NiGe3 (space group P-3m1)
functional: r²SCAN
volume: 16.6 Å³/atom

diamond-cubic germanium
functional: AFQMC on the volume (with the RPA's size correction)
volume by AFQMC: 22.46 Å³ per atom
correction by AFQMC to the volume: -1.6 %
bulk modulus by AFQMC: 85 GPa
experiment: volume 22.63 Å³/atom (298 K, diffraction), bulk modulus 77 GPa (298 K)

Ho2Te5O13 (space group P-1)
functional: r²SCAN+rVV10
remark: 4f levels left out
calculated band gap: 3.36 eV

CoRh3Zn4 (space group Im-3m)
functional: r²SCAN
energy of formation: -0.34 eV/atom

La2Cr2B3 (space group Cm)
functional: r²SCAN
largest atomic moment: 2.01 μB
magnetisation: 0.00 T
size of the spin polarisation at Fermi level: 0.00 %
lead of parallel spins over the best other order: -79 meV per magnetic atom

AgCu2SbO4 (space group P-1)
functional: r²SCAN+rVV10
energy of formation: -0.87 eV/atom

chromium monofluoride (space group Pnma)
functional: r²SCAN+U
largest atomic moment: 3.22 μB
magnetisation: 0.00 T
lead of parallel spins over the best other order: -390 meV per magnetic atom

MgTcO3 (space group R3c)
functional: r²SCAN
bulk modulus: 203 GPa